Calculated properties

PBEsol predicts that Cd$_3$HgTe$_4$ (P$\bar{4}$3m) has a crystallographic density D$_x$ of 6.397 g/cm³, an average nearest-neighbour interatomic distance of 2.804 angstrom, an a of 6.480 angstrom, an average bond length from Cd to its 4 closest atoms of 2.802 angstrom and an average bond length from Hg to its 4 closest atoms of 2.819 angstrom.

PBEsol gives MgCdAl$_3$GaO$_8$ (R3m) a crystallographic density D$_x$ of 4.784 g/cm³, an average nearest-neighbour interatomic distance of 1.949 angstrom, an a of 5.854 angstrom, a lattice parameter c of 14.57 angstrom, an average bond length from Ga to its 6 closest atoms of 2.004 angstrom and an average bond length from Al to its 6 closest atoms of 1.937 angstrom.

r2SCAN predicts that chalcopyrite MgSiAs2 (I-42d) has a crystallographic density D$_x$ of 3.593 g/cm³, an average nearest-neighbour interatomic distance of 2.424 angstrom, an a of 5.911 angstrom, a lattice parameter c of 10.70 angstrom and an average bond length from Mg to its 4 closest atoms of 2.614 angstrom. As measured, it has a = 5.908, c = 10.6 Å.

PBE gives NaLiTaNbO$_6$ (R3) a crystallographic density D$_x$ of 5.678 g/cm³, an average nearest-neighbour interatomic distance of 1.980 angstrom, an a of 5.389 angstrom, a lattice parameter c of 13.94 angstrom, an average bond length from Li to its 6 closest atoms of 2.239 angstrom and an average bond length from Na to its 6 closest atoms of 2.432 angstrom.

PBE gives PbSi$_2$Ge$_3$ (Imm2) a crystallographic density D$_x$ of 5.261 g/cm³, an average nearest-neighbour interatomic distance of 2.499 angstrom and an average bond length from Pb to its 4 closest atoms of 2.682 angstrom.

PBE predicts that InGa$_3$PBi$_3$ (R3m) has a crystallographic density D$_x$ of 6.469 g/cm³, an average nearest-neighbour interatomic distance of 2.616 angstrom, an a of 8.911 angstrom, a lattice parameter c of 11.00 angstrom and an average bond length from Bi to its 4 closest atoms of 2.812 angstrom.

PBEsol gives In2Sc3N5 (Immm) a crystallographic density D$_x$ of 6.137 g/cm³, an average nearest-neighbour interatomic distance of 2.246 angstrom, an a of 3.229 angstrom, a b-axis lattice constant of 4.553 angstrom, a lattice parameter c of 16.00 angstrom and an average bond length from In to its 6 closest atoms of 2.305 angstrom.

PBEsol gives NbW$_3$C$_4$ (Pm$\bar{3}$m) a crystallographic density D$_x$ of 13.79 g/cm³, an average nearest-neighbour interatomic distance of 2.185 angstrom, an a of 4.369 angstrom, an average bond length from Nb to its 6 closest atoms of 2.185 angstrom and an average bond length from W to its 6 closest atoms of 2.185 angstrom.

PBEsol gives Li$_3$SbSe$_3$ (R$\bar{3}$) a crystallographic density D$_x$ of 4.054 g/cm³, an average nearest-neighbour interatomic distance of 2.591 angstrom, an a of 7.365 angstrom, a lattice parameter c of 19.86 angstrom and an average bond length from Se to its 5 closest atoms of 2.616 angstrom.

PBEsol gives Sn3GeSe4 (R3m) a crystallographic density D$_x$ of 6.048 g/cm³, an average nearest-neighbour interatomic distance of 2.791 angstrom, an a of 8.324 angstrom, a lattice parameter c of 10.22 angstrom and an average bond length from Se to its 6 closest atoms of 2.950 angstrom.

PBE gives CdHg$_5$Se$_3$S$_3$ (Pm) a crystallographic density D$_x$ of 7.012 g/cm³, an average nearest-neighbour interatomic distance of 2.623 angstrom, an a of 7.491 angstrom, a b-axis lattice constant of 4.325 angstrom, a lattice parameter c of 10.59 angstrom and a β angle of the conventional unit cell of 90.09 deg.

PBE gives SrCa$_3$Sc$_2$Ru$_2$O$_{12}$ (R3) a crystallographic density D$_x$ of 4.605 g/cm³, an average nearest-neighbour interatomic distance of 2.062 angstrom, an a of 5.636 angstrom, a lattice parameter c of 27.21 angstrom, an average bond length from Sr to its 12 closest atoms of 2.833 angstrom and an average bond length from Ca to its 12 closest atoms of 2.818 angstrom.

r2SCAN predicts that Ag$_4$OF (P2/m) has a crystallographic density D$_x$ of 8.873 g/cm³, an average nearest-neighbour interatomic distance of 2.341 angstrom, an average bond length from F to its 6 closest atoms of 2.416 angstrom and an average bond length from O to its 6 closest atoms of 2.329 angstrom.

r2SCAN gives Ta3WO8 (C2/m) a crystallographic density D$_x$ of 10.24 g/cm³, an average nearest-neighbour interatomic distance of 1.992 angstrom, an a of 9.937 angstrom, a b-axis lattice constant of 5.621 angstrom, a lattice parameter c of 4.961 angstrom and a β angle of the conventional unit cell of 90.14 deg.

PBEsol predicts that Ti$_3$Zr$_3$N$_4$ (Cm) has a crystallographic density D$_x$ of 6.164 g/cm³, an average nearest-neighbour interatomic distance of 2.102 angstrom, an a of 15.53 angstrom, a b-axis lattice constant of 3.089 angstrom, a lattice parameter c of 5.386 angstrom and a β angle of the conventional unit cell of 99.27 deg.

r2SCAN predicts that Sn$_5$GeN$_8$ (Pm) has a crystallographic density D$_x$ of 5.840 g/cm³, an average nearest-neighbour interatomic distance of 1.977 angstrom, an a of 8.645 angstrom, a b-axis lattice constant of 3.376 angstrom, a lattice parameter c of 8.724 angstrom and a β angle of the conventional unit cell of 119.6 deg.

PBEsol predicts that HfSnGeSiO8 (C2) has a crystallographic density D$_x$ of 3.835 g/cm³, an average nearest-neighbour interatomic distance of 1.730 angstrom, an a of 17.18 angstrom, a b-axis lattice constant of 7.707 angstrom, a lattice parameter c of 7.684 angstrom and a β angle of the conventional unit cell of 116.5 deg.

r2SCAN predicts that HfRhSi (P-62m) has a crystallographic density D$_x$ of 11.01 g/cm³, an average nearest-neighbour interatomic distance of 2.562 angstrom, an a of 6.444 angstrom, a lattice parameter c of 3.896 angstrom and an average bond length from Si to its 9 closest atoms of 2.630 angstrom.

PBEsol predicts that Ru3Al2Si (P-3m1) has a crystallographic density D$_x$ of 8.337 g/cm³, an average nearest-neighbour interatomic distance of 2.530 angstrom, an a of 4.163 angstrom, a lattice parameter c of 5.113 angstrom, an average bond length from Al to its 8 closest atoms of 2.561 angstrom and an average bond length from Si to its 8 closest atoms of 2.536 angstrom.

PBE gives PdPt$_2$Ni$_{12}$ (C2/m) a crystallographic density D$_x$ of 10.99 g/cm³, an average nearest-neighbour interatomic distance of 2.493 angstrom, an a of 4.508 angstrom, a b-axis lattice constant of 7.811 angstrom, a lattice parameter c of 10.41 angstrom and a β angle of the conventional unit cell of 98.27 deg.

PBE gives RuCoNi$_2$PtAl$_5$ (Amm2) a crystallographic density D$_x$ of 7.841 g/cm³, an average nearest-neighbour interatomic distance of 2.519 angstrom, an a of 3.045 angstrom, a b-axis lattice constant of 4.115 angstrom, a lattice parameter c of 20.53 angstrom and an average bond length from Ni to its 14 closest atoms of 2.704 angstrom.

PBEsol predicts that Mg$_3$NiO$_4$ (Pm$\bar{3}$m) (remark: not the ground state) has a crystallographic density D$_x$ of 4.475 g/cm³, an average nearest-neighbour interatomic distance of 2.086 angstrom, an a of 4.171 angstrom, an average bond length from Mg to its 6 closest atoms of 2.086 angstrom and an average bond length from Ni to its 6 closest atoms of 2.086 angstrom.

PBEsol predicts that yttrium orthoaluminate (R$\bar{3}$c) has a crystallographic density D$_x$ of 5.417 g/cm³, an average nearest-neighbour interatomic distance of 1.956 angstrom, an a of 5.257 angstrom, a lattice parameter c of 12.60 angstrom and an average bond length from Y to its 12 closest atoms of 2.625 angstrom. Experimentally, YAlO3 (orthorhombic perovskite, Pnma) has a density of 5.35 g/cm³.

PBE gives Ca$_8$P$_2$SbAsI$_4$ (P$\bar{1}$) a crystallographic density D$_x$ of 3.550 g/cm³, an average nearest-neighbour interatomic distance of 3.011 angstrom, an a of 7.936 angstrom, a b-axis lattice constant of 8.824 angstrom, a lattice parameter c of 8.843 angstrom and an average bond length from As to its 6 closest atoms of 2.941 angstrom.

PBE predicts that lithium sodium carbonate (C2/m) has a crystallographic density D$_x$ of 2.173 g/cm³, an average nearest-neighbour interatomic distance of 1.594 angstrom, an a of 8.569 angstrom, a b-axis lattice constant of 5.485 angstrom, a lattice parameter c of 6.121 angstrom and a β angle of the conventional unit cell of 107.1 deg.

LDA gives Mg$_2$PbO$_4$ (Fd$\bar{3}$m) a crystallographic density D$_x$ of 6.559 g/cm³, an average nearest-neighbour interatomic distance of 2.060 angstrom, an a of 8.652 angstrom and an average bond length from Mg to its 6 closest atoms of 2.059 angstrom.

PBE gives Ag$_2$PdH$_4$ (I4/mmm) a crystallographic density D$_x$ of 7.109 g/cm³, an average nearest-neighbour interatomic distance of 1.863 angstrom, an a of 5.178 angstrom, a lattice parameter c of 5.683 angstrom and an average bond length from Ag to its 8 closest atoms of 2.322 angstrom.

PBE gives W$_2$MoSiGe$_5$ (C2) a crystallographic density D$_x$ of 10.41 g/cm³, an average nearest-neighbour interatomic distance of 2.630 angstrom, an a of 4.805 angstrom, a b-axis lattice constant of 8.361 angstrom, a lattice parameter c of 6.785 angstrom and a β angle of the conventional unit cell of 90.26 deg.

PBEsol gives Hf$_3$ZrPt$_4$Ge$_4$ (P$\bar{4}$3m) a crystallographic density D$_x$ of 12.33 g/cm³, an average nearest-neighbour interatomic distance of 2.645 angstrom, an a of 6.115 angstrom, an average bond length from Zr to its 4 closest atoms of 2.656 angstrom and an average bond length from Hf to its 4 closest atoms of 2.645 angstrom.

rVV10 predicts that MgSn$_2$GeO$_4$ (Pm) has a crystallographic density D$_x$ of 4.715 g/cm³, an average nearest-neighbour interatomic distance of 2.067 angstrom, an a of 5.939 angstrom, a b-axis lattice constant of 3.984 angstrom, a lattice parameter c of 6.136 angstrom and a β angle of the conventional unit cell of 104.9 deg.

PBE gives Li$_2$AsPSe$_4$ (P1) a crystallographic density D$_x$ of 4.037 g/cm³, an average nearest-neighbour interatomic distance of 2.432 angstrom, an a of 5.580 angstrom, a b-axis lattice constant of 5.594 angstrom, a lattice parameter c of 6.765 angstrom and an average bond length from As to its 3 closest atoms of 2.470 angstrom.

r2SCAN predicts that Na6B2Se5S (P1) has a crystallographic density D$_x$ of 3.029 g/cm³, an average nearest-neighbour interatomic distance of 2.345 angstrom, an a of 6.875 angstrom, a b-axis lattice constant of 6.992 angstrom, a lattice parameter c of 8.618 angstrom and an average S nearest-neighbor distance of 1.806 angstrom.